DFT results

formula, space group, system, experiment, functional, V/N [Å³ per atom]
Al2 Ga3 In1 Sb6, Cm, uniaxial strain ∥ [100]: -1.6%, -, DFT (PBEsol), 23.3
ordered In0.5Ga0.5P0.5As0.5, P3m1, -2.4% (0001) biaxial strain, -, DFT (r2SCAN), 23.3
Hf2SnSiO8, Pmmm, -, -, SevenNet-0 (machine-learned potential), 11.5
B2 N1 P1, R3m, -, -, DFT (PBE), 9.0
Cd5S2SeTe2, R3m, -2.25% uniaxial strain along [0001], -, Stillinger-Weber (force field), 28.5
TaNbVN3, Pm, -2.4% biaxial strain in the (100) plane, -, DFT (PBE), 9.9
Cd2 Pd1 Zn1, Pmm2, -, -, DFT (PBEsol), 16.7
titanium carbide, P63/mmc, -, TiC (Fm-3m): volume 10.13 Å³/atom (diffraction), WC, 11.8